{"compound": "AlYC", "space_group": "Cmcm, #63", "method": "r2SCAN+rVV10", "cell volume per atom [Å3/atom]": 16}
{"compound": "SnZr16Pb15O48", "space_group": "Imm2, #44", "method": "HSE06", "cell volume per atom [Å3/atom]": 15}
{"compound": "AlNi15Hf4", "space_group": "P4/mmm, #123", "method": "r2SCAN+rVV10", "cell volume per atom [Å3/atom]": 12}
{"compound": "La2CSe", "space_group": "R-3m, #166", "method": "HSE06", "cell volume per atom [Å3/atom]": 25}
{"compound": "Ta3TiSi2", "space_group": "Fmm2, #42", "method": "r2SCAN", "cell volume per atom [Å3/atom]": 16}
{"compound": "NbZr4C5", "space_group": "R-3m, #166", "method": "r2SCAN", "cell volume per atom [Å3/atom]": 13}
{"compound": "Bi3TaO7", "space_group": "P-1", "method": "r2SCAN", "cell volume per atom [Å3/atom]": 15}
{"compound": "Sn2Au3Cs2", "space_group": "P21/c, #14", "method": "r2SCAN", "cell volume per atom [Å3/atom]": 36}
{"compound": "In2TeS2", "space_group": "Cc, #9", "method": "r2SCAN+rVV10", "cell volume per atom [Å3/atom]": 29}
{"compound": "In4BiAs3", "space_group": "P-43m", "method": "r2SCAN+rVV10", "cell volume per atom [Å3/atom]": 30}
{"compound": "Hg5TeSe4", "space_group": "R3m, #160", "method": "r2SCAN+rVV10", "cell volume per atom [Å3/atom]": 30}
{"compound": "cubic antiperovskite BiCa3N", "method": "r2SCAN+rVV10", "cell volume per atom [Å3/atom]": 23, "observed": "volume 23.36 Å³/atom (diffraction)"}